r²SCAN predicts that Sc7Ir2Te2 (Imm2, no. 44) has a calculated density of 6.53 g/cm³, an energy above the lowest-energy combination of other phases of 6 meV per atom, an E_coh of 5.25 eV atom⁻¹ and a total density of states (TDOS) at EF of 0.57 per eV per atom.
r2SCAN+rVV10 gives In7TaSe20 (P1, no. 1) a bulk modulus of 15 GPa.
HSE predicts that RbLuZnSe3 (Cmcm, no. 63) has a calculated min. direct gap of 3.13 eV and a calculated Eg^SOC of 3.01 eV.
r2SCANh predicts that Sr8Ta15SbO48 (P1, no. 1) has a volume per atom of 13.1 Å³/atom.
r²SCAN predicts that V8Cr (I4/mmm, no. 139) has a formation enthalpy of 0.01 eV atom⁻¹.
DD-RSH-CAM gives orthorhombic MgGeN2 (Pna21) a calculated electronic band gap from the dielectric-dependent range-separated hybrid DD-RSH-CAM of 4.89 eV. As measured, MgGeN2 (Pna21) has a band gap of 4.28 eV (film, optical transmittance).
a learned potential, on slabs that it relaxed and DFT didn't gives Zr2CBi (P6_3/mmc, no. 194) a mean surface energy γ of the equilibrium morphology (slabs relaxed by ML force field, not by DFT) of 1.57 J/m², a percentage area of the dominant form in the equilibrium habit, from slabs optimised with a machine-learned interatomic potential and not DFT of 39 %, a Wulff shape flatness (MLIP-relaxed slabs, no DFT relaxation) of 1.234, an elongation of the Wulff polyhedron based on surface slabs relaxed by a machine-learned force field instead of DFT of 1 and a Wulff shape sphericity (MLIP-relaxed slabs, no DFT relaxation) of 0.94.
HSE predicts that RhSe2Cl7 (P21/c) has a calculated min. direct gap of 3.26 eV.